First-principles data

compound & symmetry & case & observed & functional & remark & result \\
\hline
trigonal ordered In0.25Ga0.75Sb & P3m1, No. 156 & neutral Ga-on-In antisite defect, supercell of 32 atoms & undoped In0.25Ga0.75Sb (alloy, F-43m): band gap = 0.5 eV (polycrystal, 300 K, electrical and optical) & HSE06 & - & calculated maximum bandgap in the neighbourhood of the Fermi energy 0.322 eV; calculated electronic gap between occupied and empty levels 0.322 eV \\
triclinic Cu3Ag3P2S8 & P1, No. 1 & Pb substitutional on Ag (site 3 of 3), 1 out of 6 & undoped Ag1.5Cu1.5PS4 (alloy, Pmn21): band gap = 2.37 eV (diffuse reflectance) & PBE0 & doubtful & calculated maximum bandgap in the neighbourhood of the Fermi energy 1.502 eV \\
rhombohedral Bi2SrO4 & R-3m, No. 166 & Ge substitutional on Bi, 1 out of 8 & - & HSE06+D3(BJ) & doubtful & calculated maximum bandgap in the neighbourhood of the Fermi energy 1.401 eV; net spin magnetisation per cell 0.500 Bohr magnetons; maximum atom-resolved spin moment 0.073 Bohr magnetons \\
chalcopyrite MgGeP2 & - & Ag substitutional on Mg, with 10% silver & undoped MgGeP2 (sphalerite, F-43m): band gap = 2.0 eV & DD-r²SCANH & - & calculated maximum bandgap in the neighbourhood of the Fermi energy 1.302 eV; net spin magnetisation per cell 1 Bohr magnetons; maximum atom-resolved spin moment 0.119 Bohr magnetons \\
monoclinic Ga3In5Te4Se4 & Pm, No. 6 & Br substitutional on Te (site 4 of 4), 1 out of 8 & - & HSE03 & doubtful & calculated maximum bandgap in the neighbourhood of the Fermi energy 0.538 eV; net spin magnetisation per cell 0.000 Bohr magnetons; maximum atom-resolved spin moment 0.000 Bohr magnetons \\
triclinic Ge3STe2 & P1, No. 1 & neutral Te monovacancy (site 1 of 4), supercell of 48 atoms & - & BEEF-vdW & - & calculated maximum bandgap in the neighbourhood of the Fermi energy 0.254 eV; calculated electronic gap between occupied and empty levels 0.000 eV \\
red lead (Pb3O4) & - & Br substitutional on O (site 1 of 2), 1 out of 16 & undoped Pb3O4 (red lead, P42/mbc): band gap = 2.14 eV & HSE06 & - & calculated maximum bandgap in the neighbourhood of the Fermi energy 1.337 eV; calculated electronic gap between occupied and empty levels 0.000 eV \\
orthorhombic CuLaO3 & Ama2, No. 40 & Zr substitutional on La, 1 out of 8 & - & r2SCAN & - & calculated maximum bandgap in the neighbourhood of the Fermi energy 1.044 eV; calculated electronic gap between occupied and empty levels 0.090 eV \\
stishovite (SiO2) & - & Pb substitutional on Si, 1 out of 16 & undoped SiO2 (P42/mnm): optical gap = 8.75 eV (single crystal, 290 K, optical absorption threshold) & HSEsol & - & calculated maximum bandgap in the neighbourhood of the Fermi energy 5.620 eV; calculated electronic gap between occupied and empty levels 5.620 eV \\
triclinic CrW2TeO12 & P1, No. 1 & neutral O monovacancy (site 10 of 12), supercell of 32 atoms & - & GW (G₀W₀@r²SCAN) & - & calculated maximum bandgap in the neighbourhood of the Fermi energy 3.108 eV; calculated electronic gap between occupied and empty levels 3.108 eV \\
WMoSe4 & R3m & neutral Se vacancy (site 3 of 4), 24-atom cell & Mo0.5W0.5Se2 (monolayer, P63/mmc): optical gap = 1.57 eV (monolayer, 300 K, photoluminescence) & r²SCAN+rVV10 & - & calculated maximum bandgap in the neighbourhood of the Fermi energy 0.297 eV; calculated electronic gap between occupied and empty levels 0.297 eV \\
orthorhombic SiSe2 & Ibam, No. 72 & Ir substitutional on Si, 1 out of 12 & undoped SiSe2 (phase not stated): band gap = 2.4 eV & PBEsol & - & calculated maximum bandgap in the neighbourhood of the Fermi energy 0.687 eV; calculated electronic gap between occupied and empty levels 0.280 eV \\